First-principles data

## MgLa2O4 in No. 139, +1.6% biaxial strain in the (001) plane
LAK results
atomic volume: 14.1 Å³ per atom

## Hg3S2Se in No. 164, on the lattice of Pb3S2Se
PBE results
lowest optical-branch frequency at the BZ center (negative for an imaginary mode): -160.3 cm-1

## L12 FeNi3 in No. 221, +1% uniaxial strain along [001]
WC results
magnetization M: 1.18 μ_B/atom
measured: unstrained FeNi3 (Cu3Au type, Pm-3m): saturation moment per atom = 1.2 μB (ordered, approximate)

## inverse perovskite LiSrH3
PBEsol results
bulk modulus K: 46 GPa

## La2FeAlO6 in No. 123, at 3 GPa
PBE results
volumetric change: -1.501 %

## ordered Ta5Ge1.5Si1.5 in No. 42
r2SCAN results
atomic volume: 16.2 Å³ per atom

## VAs2 in P6222
revTPSS results
calculated VBM–CBM gap: 0.00 eV

## MgTa2O6 in No. 136, -1.6% uniaxial strain along [001]
HSE06@PBE results
calculated smallest valence-to-conduction band gap at the same k-point: 4.840 eV
measured: unstrained MgTa2O6 (P42/mnm): band gap = 4.28 eV (absorption edge in optical transmission)

## TiS2, sheet
r2SCAN results
calculated VBM–CBM gap: 0.35 eV

## TiVO4 in No. 11, -1% uniaxial strain along [010]
PBEsol results
magnetization M: 0.17 μ_B/atom

## Na3Ag3O2I2 in No. 115, +2% biaxial strain in the (001) plane, other dimensions held
PBEsol results
electron band mass: 0.23 m_0

## Ba3SrZr2O8 in Amm2
PBEsol results
remark: doubtful
electron band mass: 0.52 m_0